DFT results

BEEF-vdW gives SrNiCuGa (R3m) a density of states N(E) averaged over approximately E_F ± 0.2 eV of 0.547 states/eV per atom and a mean carrier speed at the Fermi energy of 5.599 10⁵ m/s.
AM05 predicts that ThCr2Si2-type LaCo2P2 (at 6 GPa) (remark: doubtful: it relaxed to a cell whose proportions differ from the given one's by over 8%) has a density of states N(E) averaged over approximately E_F ± 0.2 eV of 0.536 states/eV per atom, an electron spin polarization in an energy window around E_F of -3.29 % and a largest on-site spin moment of 0.664 μ_B. In experiments on LaCo2P2 (I4/mmm) at ambient pressure, the ordered moment is 0.46 μB (single crystal, for Co, 2 K, spontaneous magnetisation per Co).
DFT (LDA) predicts that HfTaGa (Fmmm) has a density of states N(E) averaged over approximately E_F ± 0.2 eV of 0.435 states/eV per atom.
TASK gives Heusler TaCo2Al (-1.5% biaxial strain in the (001) plane) a density of states N(E) averaged over approximately E_F ± 0.2 eV of 0.190 states/eV per atom, a mean carrier speed at the Fermi energy of 5.104 10⁵ m/s, an electron spin polarization in an energy window around E_F of 99.83 % and a largest on-site spin moment of 1.243 μ_B. In experiments on unstrained TaCo2Al (Fm-3m), the ordered moment is 0.75 μB (for Co).